Calculated properties

- LaLiTe<sub>2</sub> (space group P-3m1): PBEsol lowest optical phonon at the zone centre (negative if imaginary) 83.46 cm⁻¹, mean lattice thermal conductivity at 300 K 1.792 W/(m K), lattice thermal conductivity across the c axis at 300 K 2.052 W/(m K), lattice thermal conductivity along the c axis at 300 K 1.271 W/(m K), mean lattice thermal conductivity at 300 K with a single isotope of each element 1.802 W/(m K)
- Ti2Nb2VN5 (space group P3m1): HSE06 (remark: doubtful: it includes the strain energy of another functional's geometry) formation energy -1.32 eV per atom
- magnesium tin nitride (space group I-42d), +2% strain along the [100] axis, no transverse cell relaxation: HLE16 calculated smallest direct gap 1.729 eV [measured: unstrained MgSnN2 (alloy, Fm-3m): band gap 2.3 eV]
- MnGaO3 (space group P63/mmc): CHGNet 0.3.0 (machine-learned potential) (remark: without LO-TO splitting) highest zone-center phonon frequency 512 cm⁻¹